tetragonal O₈Si₂SnTi (P4̄m2) | DFT (PBEsol) | volume per atom 22 Å3/atom
trigonal Ge₃Si₂Sn (P3m1) | DFT (PBE) | volume per atom 24 Å3/atom
trigonal ordered Ga₀.₅Al₀.₅N (P3m1), fixed InAlN₂ cell | SevenNet-0 (machine-learned potential) | softest optical mode frequency at q = 0 (negative if unstable) 177.3 cm-1
rhombohedral Ge₂Pb₂Sn (R3m) | PET-OMAD-S (machine-learned potential) (remark: without LO-TO splitting) | highest Γ-point phonon frequency 233 cm-1
rhombohedral CSiTa₂ (R3̄m) | revTPSS | near-Fermi-level density of states (DOS, window half-width ≈ 0.2 eV) 0.649 states/eV per atom | mean Fermi velocity ⟨vF⟩ 5.240 10⁵ m/s
hexagonal ordered W₀.₂₅Mo₀.₇₅Se₂ (P6̄m2), [0001]–[112̄0] shear strain: +1.5% | r²SCAN+D3(BJ) | softest optical mode frequency at q = 0 (negative if unstable) 15.67 cm-1 | average high-frequency dielectric constant 12.70 | directionally averaged long-wavelength refractive index 3.563
PtNiCu6 (P4/mmm), +1.5% biaxial strain in the (001) plane | EAM (force field) | strain energy per atom 2.220 meV per atom | average of the two in-plane principal stresses (tension taken as positive) 1.929 GPa
TiSnS2Se2 (P2/m), -3% biaxial strain in the (100) plane, other dimensions held | optB88-vdW | calculated E_gap 0.0 eV
trigonal Al₂Ni (P3̄m1) | DFT (PBEsol) (remark: without LO-TO splitting) | highest Γ-point phonon frequency 361 cm-1
tetragonal AgCo₄Cu₃ (I4/mmm), +2.4% strain along the [001] axis, no transverse cell relaxation | optB86b-vdW | net spin moment 0.9 μB per atom
cubic BaZrO3 (Pm-3m) | PET-OMat-S (machine-learned potential) (remark: without LO-TO splitting) | highest Γ-point phonon frequency 466 cm-1 [experiment: highest zone-centre phonon = 516 cm⁻¹ (cubic perovskite, single crystal, infrared reflectivity with Kramers-Kronig analysis)]
tetragonal CuSb₂Si (P4/mmm), at a pressure of 4 GPa | DFT (PBEsol) | ΔV/V0 -4.269 %
chalcopyrite As₂CdGe (I4̄2d) | MS2 | volume per atom 25 Å3/atom
Sc2GaAlO6 (Cm), +1.5% uniaxial strain along [100], other dimensions held | optB88-vdW (remark: doubtful) | orientationally averaged effective hole mass (harmonic average) 2.411 m_e
monoclinic ordered TiGe₀.₂₅Si₁.₇₅ (C2) | DFT (PBE) | near-Fermi-level density of states (DOS, window half-width ≈ 0.4 eV) 0.350 states/eV per atom
GeBi2SeTe3, sheet | HSE06 hybrid DFT | calculated smallest valence-to-conduction band gap at the same k-point 1.298 eV